DFT results

Crystal & Space group & Case & Method & Remark & Calculated minimum direct band gap [eV] & observed \\
\hline
HfO2 (hafnium oxide) & Pca2_1 & (100) surface, film 7.8 angstroms in thickness & DFT-PBEsol & - & 4.042 & bulk HfO2 (phase not stated): smallest direct gap = 5.9 eV \\
BiSbSe2Te & C2/m & 2D slab, N = 2 layers & PBE0@PBE & - & 1.446 & bulk BiSbSe2Te (tetradymite solid solution, R-3m): band gap = 0.3 eV (77 K, scanning tunneling spectroscopy) \\
ordered In0.5Ga0.5Se & R3m & - & HSE06@PBE & - & 0.913 & - \\
ordered NaCl0.6Br0.4 (100) surface & C2/m & film 9.1 angstroms in thickness & DFT-PBEsol & - & 4.371 & - \\
LiI (lithium iodide) & - & film with its surfaces parallel to the (001) planes, film thickness ~15 Å & HSE06@PBE & - & 5.240 & - \\
ordered AlP0.6As0.4 (11-20) surface & R3m & film 7.9 angstroms in thickness & HSE03 & - & 2.018 & - \\
Na3SbS4 (sodium thioantimonate) & I-43m & (001) surface, film 7.1 angstroms in thickness & HSE06@PBE & - & 3.317 & - \\
LiSbTe2 & P-3m1 & (10-10) surface, 14.8 Å film & DFT-HSE06 & - & 1.326 & - \\
Si5C (100) surface & I-4m2 & 7.1-Å-thick slab passivated with hydrogen & DFT-r2SCAN & - & 0.280 & - \\
ordered Si0.5Sn0.5 (100) surface & Pmm2 & 14.9-Å-thick slab passivated with hydrogen & DFT-PBE & - & 0.677 & - \\
ordered Ga0.5Al0.5Sb (010) surface & Cm & film 11.0 angstroms in thickness & DFT (LDA) & - & 0.694 & - \\
ZnHgCdSe3 (11-20) surface & P3m1 & film 4.3 angstroms in thickness & DFT-HSE06 & - & 2.549 & - \\
ordered Ga0.75Al0.25As & R3m & - & HSE06+D3(BJ)-ATM & - & 1.601 & Ga0.75Al0.25As (alloy, F-43m): band gap = 1.81 eV (film, 300 K, direct, reflectivity) \\
Si2N2O (disilicon dinitride oxide) & Cmc2_1 & (110) surface, film 18.8 angstroms in thickness & DFT (LDA) & - & 3.794 & - \\
BiSbTe3 & R3m & - & revPBE+D3(BJ) & doubtful: the gap is so narrow that the bands may be crossed or inverted & 0.103 & - \\
Al3P2As & Imm2 & (100) surface, 7.8 Å film & DFT-HSE06 & - & 2.362 & - \\